First-principles data

Compound  Space group  System  Theory  Remark  Result  observed
ScGaO3  P63/mmc  on the lattice of ScInO3  LDA  -  conduction-band effective mass 0.24 m₀  -
NbPt3  Pm-3m, no. 221  keeping the NbIr3 lattice  PBEsol+D3(BJ)  -  second-order elastic constant C44 149.6 GPa; Poisson's ratio ν_H in the Hill approximation 0.351; polycrystalline P-wave velocity 5.289 km/s; polycrystalline transverse sound velocity 2.537 km/s; Debye temperature derived from elastic moduli 350.1 K  -
Ga2TeS  P-3m1  +1.6% uniaxial strain along [1-100]  HSE06+D3  -  calculated E_g^dir 0.647 eV; strain energy per atom 1.615 meV atom⁻¹; uniaxial stress (tension positive) 1.355 GPa  -
SrMg2As2O8  R-3, no. 148  -  r²SCAN  -  conduction-band effective mass 0.43 m₀  -
CdZnTe2  R3m  -2% biaxial strain in the (0001) plane  vdW-DF-cx+U  -  strain energy per atom 6.087 meV atom⁻¹; mean biaxial stress (tension positive) -1.607 GPa  -
Ti4Mn3Pd  P4/mmm  +1.6% uniaxial strain along [110]  SevenNet-l3i5 (machine-learned potential)  -  strain energy per atom 1.565 meV atom⁻¹; uniaxial stress (tension positive) 2.243 GPa  -
ThSe2  P4/nmm, no. 129  -  HSE  doubtful: it includes the strain energy of another functional's geometry  enthalpy of formation -1.9 eV atom⁻¹  -
Sr2Pt3AuGa4  P-4m2, no. 115  -  optB86b-vdW  -  DOS within ~0.2 eV of E_F 0.494 states/eV per atom  -
Cu4AgAl5  P4/mmm, no. 123  -2.4% axial strain in the [110] direction  PET-OMAD-S (machine-learned potential)  -  strain energy per atom 2.614 meV atom⁻¹; uniaxial stress (tension positive) -2.766 GPa  -
UMn2Ge2  I4/mmm, no. 139  -  PBEsol+SOC  doubtful: the run may have ended in a false, metastable or unconverged electronic or spin state  magnetization M 1.0 Bohr magnetons per atom  saturation moment per atom 1.23 μB (single crystal, pulsed-field magnetisation along the easy c axis)
Rb2NaAuH6  I4/mmm, no. 139  -  GGA-PBEsol  -  second-order elastic constant C33 18.85 GPa; second-order elastic constant C44 9.58 GPa; Poisson's ratio ν_H in the Hill approximation 0.207; polycrystalline P-wave velocity 2.662 km/s; polycrystalline transverse sound velocity 1.619 km/s; Debye temperature derived from elastic moduli 208.3 K  -
Y2CoPdC  P4/mmm, no. 123  (001) biaxial strain, ε_∥ = +2%, ε_⊥ = 0  SevenNet-0 (machine-learned potential)  -  strain energy per atom 10.65 meV atom⁻¹; mean biaxial stress (tension positive) 4.593 GPa  -
FePdF6  R-3  -  MVS  -  magnetization M 0.5 Bohr magnetons per atom  -
MgLa2TaO6  R-3, no. 148  -  PET-OMat-S (machine-learned potential)  -  modulus of rigidity (Hill average) 70.94 GPa; Young's modulus (Voigt–Reuss–Hill average) 183.8 GPa; second-order elastic constant C11 273.4 GPa; second-order elastic constant C12 124.2 GPa; second-order elastic constant C13 85.30 GPa; second-order elastic constant C33 227.9 GPa  -
Li2CdSiTe4  I-42m  -2.25% uniaxial strain along [001], other dimensions held  HSE  -  avg. NN distance r_NN 2.601 Å; shortest center-to-vertex distance in the Li coordination polyhedron 2.692 Å; first-shell Li bond distance (max.) 2.692 Å  -
CaRuO4  I41/amd, no. 141  (001) in-plane biaxial strain of -1%  GGA-PBEsol  -  magnetization M 0.0 Bohr magnetons per atom  -